Computed values

Cd2Pd2Ba (I4/mmm) by phonons alone in r2SCAN, at 300 K => mean free path of conduction electrons at 300 K with the r2SCAN meta-GGA 17.0 nm
indium selenide chloride (Pmmn) by derived from a calculation of effective masses (r2SCAN on HSE06+D3's structure, without spin-orbit coupling) => mean in-plane m_e* (r²SCAN) 0.41 m_e
Zn2Rh (Cmcm) by GGA-PBEsol => square-wire resistivity ρ (w = 8 nm, T = 300 K) 11.8 micro-ohm cm
Sr2LaAlO5 (Pna21) by r²SCAN => mean atomic volume 14.6 Å³/atom
silver(II) oxide (P4_2/mmc), non-spin-polarized by r²SCAN => computed minimum direct energy gap 0.48 eV
Cs2SiP2 (Ibam) by r2SCAN+rVV10 => ρ 3.65 g/cc, energy above the convex hull of competing phases -110 meV/atom, E_coh 3.34 eV atom⁻¹
Mg3B5C (P-62m) by r²SCAN => plasma energy (minimum over polarisation directions) 5.39 eV, flat-surface solar absorptance 41 %, localized surface plasmon resonance quality factor −ε_1/ε_2 at 633 nm 0.25, reflectance (633 nm) 46 %, luminous transmittance in daylight (10 nm film) 65 %, reflectance contrast between polarisations at 633 nm 51 points
Bi2SrSb (P4/mmm) by GGA-PBEsol => mean atomic volume 30.0 Å³/atom
MgVFe4Si2 (P4/mmm) by PBEsol, quasi-harmonic to first order => average linear thermal expansion coefficient at 300 K (PBEsol) 8.6 ppm/°C, mean linear CTE (300–1000 K, PBEsol) 9.6 ppm/°C, GGA-PBEsol mean Grüneisen coefficient at 300 K 1.73, PBEsol temperature derivative of pressure at constant volume at 300 K 5.68 MPa/K
Ge3P2 (C2/m), temperature: 300 by Boltzmann equation in PET-MAD, on a structure that the potential relaxed and DFT didn't => relative coherence contribution to the lattice thermal conductivity at 300 K (BTE, machine-learned potential) 1 %, relative weight of the four-phonon channel in the scattering of phonons that carry heat, from MLIP-based Boltzmann transport at 300 K 7 %, phonon mean free path at 50% cumulative lattice thermal conductivity at 300 K (BTE, machine-learning potential) 142.8 nm
rhodium ditelluride (C2/m) by r2SCAN+rVV10 => ρ 8.36 g/cc, energy above the convex hull of competing phases -44 meV/atom, E_coh 4.09 eV atom⁻¹, DOS at the Fermi level 0.19 per eV per atom; vs experiment: RhTe2 (pyrite, Pa-3): density 8.89 g/cm³ (polycrystal, X-ray density from lattice parameter)
antifluorite Na2S (Fm-3m) by r2SCAN, at 300 K with vibrations => phonon-corrected volume V at 300 K from the r2SCAN meta-GGA 23.59 Å³/atom; vs experiment: volume 23.39 Å³/atom (diffraction)
Sn3Ag2Mg3 (Imm2) by r²SCAN => energy width of the hyperbolic regime 0.00 eV, C* 33, CIELAB lightness 67, redness (a*) 24, CIE b* -22, plasma energy (minimum over polarisation directions) 5.42 eV
Th2La (P-3m1) by isotropic Eliashberg theory in PBEsol => isotropic Migdal–Eliashberg critical temperature 5.5 K
Pd4CsSi4 (I4/m) by r2SCAN+rVV10 => mean atomic volume 18.5 Å³/atom
Y2Ge2NH (R3m) by r²SCAN => ρ 5.27 g/cc, energy above the convex hull of competing phases 47 meV/atom, E_coh 4.87 eV atom⁻¹, DOS at the Fermi level 0.02 per eV per atom
Ge2ClF3 (C2221) by HSE => computed minimum direct energy gap 4.67 eV
ThGeTe (Imm2) by r2SCAN+rVV10 => formation energy per atom -1.16 eV atom⁻¹
BiTlCs2I6 (R-3) by HSE => computed minimum direct energy gap 2.11 eV
InAgGeSe4 (Pnma) by r²SCAN => net magnetic moment μ 0.00 Bohr magnetons per atom
LuRh3O6 (C2/m), temperature: 300 by Boltzmann equation in r2SCAN => isotropic average of the lattice thermal conductivity at 300 K at the r2SCAN level 18.7 W m-1 K-1, lowest directional κ_L at 300 K (r2SCAN, phonon BTE) 7.51 W m-1 K-1, anisotropy factor κ_lat(max)/κ_lat(min) at T = 300 K from the BTE with the r2SCAN meta-GGA 3.81, r2SCAN Boltzmann-equation mean phonon linewidth relative to frequency at 300 K 1.0 %, fractional contribution of intermode tunnelling to κ_ph at T = 300 K from the phonon Boltzmann equation in r2SCAN 2 %
YPd2Ga (Fm-3m) by r²SCAN => net magnetic moment μ 0.00 Bohr magnetons per atom
IrRuP (F-43m) by r²SCAN => mean atomic volume 14.1 Å³/atom
SnGeSi2H2 (P3m1) by r2SCAN+rVV10 => mean atomic volume 18.6 Å³/atom